rhombohedral CeO2S2Zr in R3m by PBE+D3(BJ) → formation energy per atom -2.54 eV per atom
wurtzite gallium nitride by DFT (r2SCAN) (remark: doubtful: it includes the strain energy of another functional's geometry) → formation energy per atom -0.61 eV per atom [experiment: formation enthalpy -130 kJ/mol (a quantity whose measured values have been debated)]
rhombohedral CoSb2Te4 in R-3m by rev-vdW-DF2 → formation energy per atom -0.02 eV per atom
cubic HgNa2Sn in F-43m by PET-MAD-S 1.6 (machine-learned potential) → formation energy per atom -0.26 eV per atom
Sn2SiGeO8 in Pmmm by WC (remark: doubtful: it includes the strain energy of another functional's geometry) → formation energy per atom -1.84 eV per atom
tetragonal Nb4NiSn in P4/mcc by LAK (remark: doubtful: it includes the strain energy of another functional's geometry) → formation energy per atom 0.05 eV per atom
orthorhombic GeNi4Si in Pmn21 by DFT (r2SCAN) → formation energy per atom -0.39 eV per atom
Pt2Mo-type MoNi2 by DFT-PBEsol → formation energy per atom -0.11 eV per atom
monoclinic Al3As8Ga2In3 in Pm by PET-OMAD-S (machine-learned potential) → formation energy per atom -0.30 eV per atom
TiGeO4 in Immm by DFT (LDA) → formation energy per atom -2.58 eV per atom
trigonal As3Cl3Mn2P2 in P31m by DFT-PBEsol (remark: doubtful: it includes the strain energy of another functional's geometry) → formation energy per atom -0.26 eV per atom
Zr6CoAl2 in P-62m by DFT-PBE (remark: doubtful: it includes the strain energy of another functional's geometry) → formation energy per atom -0.35 eV per atom
orthorhombic CN2Ta2W in Amm2 by DFT-PBEsol → formation energy per atom -0.95 eV per atom
monoclinic Al4B2O in Cm by SCAN (remark: doubtful: it includes the strain energy of another functional's geometry) → formation energy per atom -0.40 eV per atom
orthorhombic S3Sb4Se3 in Pmn21 by SevenNet-0+D3(BJ) (machine-learned potential) → formation energy per atom -0.34 eV per atom
MgGe2O5 in Pc by DFT-PBE → formation energy per atom -1.87 eV per atom
rutile titanium dioxide by DFT (LDA) (remark: doubtful: it includes the strain energy of another functional's geometry) → formation energy per atom -3.36 eV per atom [experiment: formation enthalpy -944 kJ/mol (rutile, 298 K)]
orthorhombic Cu2Ni in Immm by DFT-PBEsol → formation energy per atom 0.02 eV per atom
tetragonal AlRu2Ta in P4/mmm by DFT-PBEsol → formation energy per atom -0.65 eV per atom
wurtzite InAs in P63mc by WC (remark: doubtful: it includes the strain energy of another functional's geometry) → formation energy per atom -0.19 eV per atom [experiment: InAs (cubic, F-43m): formation enthalpy -58 kJ/mol]
monoclinic Ge2N8Si3Zr in Pm by DFT (LDA) (remark: doubtful: it includes the strain energy of another functional's geometry) → formation energy per atom -1.07 eV per atom
AgCuAl in Imm2 by MACE-MPA-0 (machine-learned potential) → formation energy per atom -0.10 eV per atom
hexagonal BaCu in P63/mmc by DFT-PBE → formation energy per atom -0.08 eV per atom
Cd3I8Mg, 2D sheet by revTPSS (remark: doubtful: it includes the strain energy of another functional's geometry) → formation energy per atom -0.82 eV per atom
Hf4Sn2SiGeO16 in P-4m2 by DFT-PBE → formation energy per atom -2.61 eV per atom
trigonal F6TiTl2 in P-3m1 by DFT (LDA) → formation energy per atom -2.91 eV per atom
rhombohedral Al8AsBi4P3 in R3m by DFT-PBE → formation energy per atom -0.15 eV per atom
orthorhombic HfPtSi in Pnma by vdW-DF2 (remark: doubtful: it includes the strain energy of another functional's geometry) → formation energy per atom -0.74 eV per atom
orthorhombic AlN3Sc2 in Cmc21 by SevenNet-l3i5 (machine-learned potential) → formation energy per atom -1.62 eV per atom
Pt4Ni4Ge3Si5 in Pm by MACE-MPA-0 (machine-learned potential) → formation energy per atom -0.50 eV per atom
Sn2SiGe3 in Cm by PBE+D3(BJ) → formation energy per atom 0.08 eV per atom
tetragonal S4TeZn5 in I-4m2 by DFT (LDA) (remark: doubtful: it includes the strain energy of another functional's geometry) → formation energy per atom -0.79 eV per atom